First-principles data

DFT (r2SCAN) gives Ag2SrGe2 in No. 139 a 300 K lattice-scattering resistivity in the basal plane of 15.97 uOhm cm, a ρph(300 K) along c of 9.224 uOhm cm, a λ of 0.383 and an electronic MFP λe (T = 300 K) of 12.75 nm.

DFT (r2SCAN) predicts that La2NCl in R-3m has a 300 K lattice-scattering resistivity in the basal plane of 26.28 uOhm cm, a ρph(300 K) along c of 368.4 uOhm cm, a λ of 0.237 and an electronic MFP λe (T = 300 K) of 10.84 nm.

DFT-PBEsol predicts that ZnPtAgHf in No. 119 (on the lattice of HfRhPtZn) has a 300 K lattice-scattering resistivity in the basal plane of 29.02 uOhm cm, a ρph(300 K) along c of 44.68 uOhm cm, a λ of 0.437 and an electronic MFP λe (T = 300 K) of 4.965 nm.

DFT (r2SCAN) predicts that Ag3O in No. 162 (remark: doubtful) has a 300 K lattice-scattering resistivity in the basal plane of 69.67 uOhm cm, a ρph(300 K) along c of 43.72 uOhm cm, a λ of 0.147 and an electronic MFP λe (T = 300 K) of 12.55 nm.

In the lab, VB2 (P6/mmm) shows a resistivity of 13 μΩ cm and a resistivity of 13 μΩ cm (295 K, handbook value). DFT-PBEsol gives hexagonal VB2 a 300 K lattice-scattering resistivity in the basal plane of 8.200 uOhm cm, a ρph(300 K) along c of 6.155 uOhm cm, a λ of 0.298 and an electronic MFP λe (T = 300 K) of 10.11 nm.

DFT (r2SCAN) gives GaCu6Ge in No. 187 (on the lattice of Cu6SnGe) a 300 K lattice-scattering resistivity in the basal plane of 10.62 uOhm cm, a ρph(300 K) along c of 8.472 uOhm cm, a λ of 0.422 and an electronic MFP λe (T = 300 K) of 9.603 nm.

DFT-PBEsol gives ScYCTe in No. 187 (on the lattice of YScCSe) a 300 K lattice-scattering resistivity in the basal plane of 22.46 uOhm cm, a λ of 0.212 and an electronic MFP λe (T = 300 K) of 11.26 nm.

DFT (r2SCAN) predicts that BaLu2As2 in I4/mmm has a 300 K lattice-scattering resistivity in the basal plane of 82.66 uOhm cm, a ρph(300 K) along c of 115.6 uOhm cm, a λ of 0.611 and an electronic MFP λe (T = 300 K) of 2.369 nm.